First-principles data

crystal  symmetry  system  method  remark  theoretical band gap [eV]  measured
Li2TiO3  C2/c  -  HSE  -  4.0  -
ordered Si0.5Ge0.5  R3m  +1% biaxial strain in the (11-20) plane, other dimensions held  HSE  -  1.0  Si0.5Ge0.5 (alloy, amorphous): optical gap = 1.43 eV (film, hydrogenated a-Si,Ge:H, about 50 at.% Ge, magnetron sputtered, Tauc plot)
AlF3  Pm-3m  -  PBE0  -  10.8  AlF3 (R-3c): band gap = 11.0 eV (approximate value)
AgCuAs2S2  Pmc21  +1.6% uniaxial strain along [100], other dimensions held  GGA-PBEsol  -  0.0  -
YSc2InN4  P4mm  -  GW (G₀W₀@PBE)  -  1.2  -
InAl3O6  R3  -  GW (G₀W₀@PBE)  -  5.6  -
SnSe  -  sheet, on the lattice of GeSe  GGA-PBEsol  -  0.9  -
Ca2TiSnO6  P4mm  -  HSE  -  3.7  -
monoclinic BaBiO3  C2/m  +2.25% shear strain between [010] and [001]  GGA-PBEsol  -  0.0  -
ordered WSe1.25Te0.75  Pm  -  PBE+D3(BJ)  -  0.7  -
cubic BaTiO3  Pm-3m  -1.2% biaxial strain in the (001) plane  GW (G₀W₀@PBE)  -  3.0  unstrained BaTiO3 (Pm-3m): band gap = 3.41 eV (thermal gap from high-temperature equilibrium conductivity (above 600 C), conductivity minimum vs PO2)
BVC2  P63mc  -  r²SCAN+rVV10  -  0.0  -
Ti3AlN4  R-3m  -  GGA-PBEsol  -  0.0  -
cubic perovskite SrTiO3  -  +2% uniaxial strain along [110]  GGA-PBE  -  1.8  unstrained SrTiO3 (perovskite, Pm-3m): band gap = 3.26 eV
WSnS4  P-6m2  -  MS2  -  0.2  -
RbSn2AsBr2  P-6m2  +1.5% shear strain between [1-100] and [11-20]  HSE  doubtful: the step to a band edge, which was taken from another method's bands, may not hold here  0.0  -
rutile GeO2  P42/mnm  -  WC  -  0.9  band gap = 4.6 eV (rutile)
ordered Hf0.75Zr0.25N  Cmmm  on the lattice of Hf3TiN4  GGA-PBE  -  0.0  -
HfO2  Pbca  +2.4% biaxial strain in the (001) plane, other dimensions held  HSE06@PBE  -  5.8  unstrained HfO2 (monoclinic, P21/c): band gap = 5.8 eV
ordered HfS0.5Se1.5  P-3m1  -2% biaxial strain in the (0001) plane  PBE+D3(BJ)  -  0.0  unstrained HfS0.5Se1.5 (alloy, P-3m1): band gap = 1.35 eV (300 K, optical absorption edge)
Si  -  -  B3LYP  -  2.0  band gap = 1.1 eV (bulk)
A-type Y2O3  P-3m1  -  MS2  -  4.5  Y2O3 (Ia-3): band gap = 5.8 eV
Mn3PtN  R-3m  +3% biaxial strain in the (10-10) plane, other dimensions held  LDA  -  0.0  -
WMoSe3Te  P3m1  -0.75% uniaxial strain along [11-20]  LDA  -  0.7  -